Calculated properties

Measurements on unstrained NbP (non-centrosymmetric tetragonal, I41md) find a band gap of 0 eV (metallic, no gap). Within LDA, NbP (niobium monophosphide) [I4_1md, No. 109] (-3% [110] uniaxial strain) is found to have a theoretical Eg of 0.00 eV.

When CdTe (P63mc) is measured, the band gap is 1.47 eV (film, UV-Vis absorption). Within LDA (VWN), wurtzite CdTe [P63mc] is found to have a theoretical Eg of 0.43 eV.

Ca2In2O5 [Ima2, No. 46] was studied in HSE06@PBE, where its theoretical Eg equals 2.39 eV.

Mg6SSe5 [P3m1, No. 156] was studied in LAK, where its theoretical Eg equals 3.68 eV.